Simulation summary

[DFT (PBE)] rock salt CdTe (Fm3̄m, cubic): atomic volume = 28.8 Å³/atom [measured: CdTe (F-43m): volume = 34.01 Å³/atom (diffraction)]